DFT results

## AgLa (Cmcm, orthorhombic)
r²SCAN results
volume scaling exponent of the magnetic moment: 0.25
bulk modulus of elasticity: 48.3 GPa
lab value: AgLa (Pm-3m): bulk modulus = 48.9 GPa (270 K, from measured elastic constants)

## Hf5CoAs3 (Pnma)
r²SCAN results
volume scaling exponent of the magnetic moment: 19.5
bulk modulus of elasticity: 147 GPa

## GaFe6Y12 (Im-3, cubic)
r²SCAN results
volume scaling exponent of the magnetic moment: 0.82
bulk modulus of elasticity: 53.7 GPa

## FeIrAl2 (Fm-3m)
r²SCAN results
volume scaling exponent of the magnetic moment: 5.12
bulk modulus of elasticity: 186 GPa